| formula | space group | case | theory | remark | V/N [Å^3/atom] | measured |
|---|---|---|---|---|---|---|
| cadmium zinc telluride (Cd2ZnTe3) | Cc | - | PET-MAD-S 1.6+D3(BJ) (machine-learned potential) | - | 32.2 | - |
| lead platinum arsenide (PbPtAs2) | R3m | at 4 GPa | BLYP | - | 27.7 | - |
| TaWAl6 intermetallic | P-6m2 | - | PET-OMat-S (machine-learned potential) | - | 15.8 | - |
| Al2PAs | P3m1 | - | GFN1-xTB (tight binding) | - | 21.5 | - |
| Mg3SSe2 | I-4m2 | - | DFT-PBE | - | 26.2 | - |
| AuCu3-type YIn3 | Pm-3m | - | DFT (LDA) | - | 23.0 | volume 24.33 Å³/atom (diffraction) |
| magnesium titanium silicide (MgTi11Si8) | P4/m | - | PET-MAD-S 1.6 (machine-learned potential) | - | 15.4 | - |
| BaCaHf2O6 | P4/mmm | - | DFT-PBEsol | doubtful | 13.9 | - |
| alpha-quartz SiO2 | P3221 | +2% biaxial strain in the (0001) plane | r2SCAN+D3(BJ)-ATM | - | 12.8 | unstrained SiO2 (P3221): volume 12.56 Å³/atom (diffraction) |
| LiHNb2O6 | R3 | at 6 GPa | DFT-PBEsol | - | 9.3 | - |
| 4H-BaRuO3 | P63/mmc | - | DFT-PBE | - | 14.1 | BaRuO3 (R-3m): volume 13.78 Å³/atom (diffraction) |
| MgPb4Se2Te3 | I-4m2 | - | DFT-PBEsol | - | 38.4 | - |
| ordered Mg0.6Zn0.4O | I4/mmm | - | DFT-PBE | - | 9.8 | - |
| ordered Al0.75Ga0.25P0.5As0.5 | Fmm2 | - | DFT-PBE | - | 22.2 | - |
| BaCd2CSe | P3m1 | +1% biaxial strain in the (0001) plane | DFT-PBEsol | - | 23.4 | - |
| strontium hafnium titanium oxide (Sr3HfTi2O9) | P4/mmm | at 12 GPa | DFT-PBE | - | 12.2 | - |